DFT results

Calculations on a neutral Au-on-Cu antisite in BaAuCu (space group P-6m2) (24-atom cell) with DFT (PBEsol) (remark: doubtful) yield a density of states within about 0.4 eV of the Fermi level of 0.407 states/eV per atom.
With HSE06 hybrid DFT, we obtain for a (111) slab of intermetallic Ra$_{2}$Sn (space group Fm-3m) (19.6 Å film) a mean distance to the nearest neighbour of 3.750 Å, a distance between the film's outermost nuclei of 17.60 Å and a shortest distance between two atoms of 3.744 Å.
Calculations on a (10-11) slab of intermetallic Fe$_{3}$Ga$_{2}$ (space group R-3m) (10.1 Å film) with HSE12 yield a density of states within about 0.2 eV of the Fermi level of 0.213 states/eV per atom, a spin polarisation near the Fermi level of -2.10 % and a largest spin moment on one atom of 3.272 μB.
In the lab, Lu2SiO5 (C2/c) shows an optical gap of 6.6 eV (8 K). Calculations on Lu2SiO5 (space group P21/c) with DD-r²SCANH yield a theoretical widest gap near the Fermi level of 7.822 eV and a theoretical gap between filled and empty levels of 7.822 eV.
With DFT (PBEsol), we obtain for a Ni atom occupying a Mn lattice site (3-fold site) in Mn$_{3}$ZnC$_{2}$ (manganese zinc carbide) (space group P6$_{3}$/mmc) (1 in 24) a substitution energy of 0.4 eV.
With r2SCAN meta-GGA, we obtain for intermetallic CaLa$_{4}$Ag$_{5}$ (space group P4/mmm) a lattice constant a of 3.788 Å and a lattice constant c of 19.02 Å.
Calculations on GeSc$_{2}$Te$_{4}$ (space group I-4m2) with r2SCAN meta-GGA yield a lattice constant a of 5.907 Å, a lattice constant c of 11.70 Å, a density of 5.472 g/cm³, a mean distance to the nearest neighbour of 2.906 Å and a mean distance from Sc to its 6 nearest neighbours of 2.935 Å.
Calculations on a neutral Ni vacancy defect in intermetallic FeCoNi$_{2}$ (space group P4/mmm) (32-atom cell, from the pure elements) with DFT (PBEsol) yield a formation energy of 2.2 eV.